DFT results

Formula & Symmetry & Case & Functional & Calculated E_g [eV] & lab value \\
\hline
BaIn2O4 & P21/m & +0.8% biaxial strain in the (100) plane & HSE06 & 3.64 & unstrained BaIn2O4 (monoclinic, P21/c): band gap 2.8 eV (powder, diffuse reflectance) \\
LaOsAl4 & Pmma & - & WC & 0.00 & - \\